Calculated properties

DD-r²SCANH run on rhombohedral Li₃AlF₆ [No. 146] finished: calculated band gap = 15.12 eV
PBE run on BeB2C2 [Pbcm], no spin finished: calculated band gap = 0.00 eV
HSE06 run on RbMnCrSe2 [I-4m2] finished: calculated band gap = 1.01 eV
HSE06 run on ZrO2 [Pca21] finished: calculated band gap = 5.50 eV; vs lab value: ZrO2 (phase not stated): band gap = 5.8 eV (indirect)
r2SCAN run on tetragonal KMn₂AsS [No. 107] finished: calculated band gap = 0.81 eV
PBE run on ReB4 [P63/mmc] finished: calculated band gap = 0.00 eV
r2SCAN run on orthorhombic WCl₄ [No. 65] finished: calculated band gap = 0.15 eV
an optimally tuned hybrid with spin-orbit coupling run on monoclinic SrAlSiN₃ [No. 9] finished: calculated band gap = 5.18 eV
HSE06 run on trigonal LiMn₂Zn₂P₃ [No. 156] finished: calculated band gap = 1.11 eV
HSE06 run on orthorhombic PbHgIn₂Te₄ [No. 23] finished: calculated band gap = 0.00 eV
r²SCAN+rVV10 run on Tl2Au2SnS4 [P2/c] finished: calculated band gap = 1.33 eV
r²SCAN+rVV10 run on monoclinic IrSi₃P₃ [No. 8] finished: calculated band gap = 1.50 eV; vs lab value: smallest direct gap = 1.8 eV (powder, diffuse reflectance)
r2SCAN run on tetragonal V₅W₂Re [No. 123] finished: calculated band gap = 0.00 eV
r2SCAN run on cubic LaYFe₄ [No. 216] finished: calculated band gap = 0.00 eV
r²SCANh run on orthorhombic CoIBr [No. 24] finished: calculated band gap = 2.99 eV
HSE06 run on tetragonal Ag₂BeI₄ [No. 121] finished: calculated band gap = 3.60 eV
GW (G₀W₀@r²SCAN) run on In2TiBr6 [P-31m], start: r²SCAN finished: calculated band gap = 1.30 eV
PBE run on cubic SrN₂ [No. 205] finished: calculated band gap = 0.66 eV
HSE06 run on Tl2ThF6 [P-62m] finished: calculated band gap = 4.77 eV
HSE06 run on CdBeS2 [F-43m] finished: calculated band gap = 2.72 eV
r2SCAN run on cubic LaFe₄Si₁₂ [No. 204] finished: calculated band gap = 0.00 eV
r²SCANh run on MgAl2S4 [Pc] finished: calculated band gap = 4.97 eV; vs lab value: MgAl2S4 (Pnma): band gap = 4.14 eV (single crystal, 300 K, optical energy gap)
r²SCANh run on chalcopyrite-type BeSiP₂ finished: calculated band gap = 1.93 eV
HSE06 run on trigonal SrCd₂P₂ [No. 164] finished: calculated band gap = 1.49 eV; vs lab value: band gap = 1.29 eV (a direct gap, at 298 K, by photoluminescence, on a powder)